Within PET-OMat-S+D3(BJ) (machine-learned potential), InGaPAs (P3m1) (-0.5% biaxial strain in the (11-20) plane) is found to have a volume per atom of 24.1 A^3/atom.
Sb₅GaN₄As₂ (P31m) (in the unit cell of In₅GaN₄As₂) was studied in GGA-PBEsol (remark: without LO-TO splitting), where its top zone-centre optical mode equals 750 cm⁻¹.
Within LDA, Ni₃Cu₃Sn₂ (Pm) is found to have a density of states within about 0.2 eV of the Fermi energy of 0.455 states/eV per atom.
Within GGA-PBEsol, alpha-LiAlO₂ (ε_biax = +2.4% in the (0001) plane) is found to have a unit cell dimension a of 2.871 angstrom, a c-axis lattice parameter of 14.10 angstrom, a density ρ of 3.263 g/cm³, an average nearest-neighbor distance ⟨d_NN⟩ of 1.988 angstrom, a shortest center-to-vertex distance in the Li coordination polyhedron of 2.132 angstrom and a d_max from Li to its first coordination shell of 2.132 angstrom. In the lab, unstrained LiAlO2 (R-3m) shows a = 2.799, c = 14.18 Å. In the lab, unstrained LiAlO2 (α, R-3m) shows a density of 3.4 g/cm³ (theoretical density).
Within MACE-MPA-0 (machine-learned potential), Ge (P6₃/mmc) is found to have a lowest zone-center optical phonon frequency (negative if imaginary) of -35.23 cm⁻¹.
BaMn₆CoO₁₂ (R3̄) was studied in PBE+U, where its net spin moment equals 1.25 Bohr magnetons per atom.
Within HSE06@PBE, Cs3BiSbBr9 (P3m1) (+3.38% shear strain between [11-20] and [1-100]) is found to have a theoretical E_g^dir of 2.771 eV.
Cr₂FeRuN (P4/mmm) (at p = 1.5 GPa) was studied in SevenNet-l3i5 (machine-learned potential), where its volume per atom equals 10.8 A^3/atom.
MoN (P6₃mc) (initialized in the wurtzite phase) was studied in PET-OMAD-S (machine-learned potential), where its heat of formation equals -0.31 eV/atom. When MoN (phase not stated) is measured, the formation enthalpy is -70 kJ/mol, or -0.363 eV/atom.
HfZrO4 (Pc) (-1% biaxial strain in the (100) plane) was studied in LDA, where its d_max from O to its first coordination shell equals 2.208 angstrom and its perpendicular strain ε_⊥ along the (100) normal equals 0.765 %.
Within PET-OMat-S (machine-learned potential), CoNi2Si6 (Immm) (+1.5% biaxial strain in the (001) plane) is found to have a strain energy E_s of 3.916 meV atom⁻¹ and an average in-plane normal stress (+ tensile, − compressive) of 3.099 GPa.
Within GGA-PBE, Bi₂ScAlO₆ (P4/mmm) is found to have a heat of formation of -1.99 eV/atom.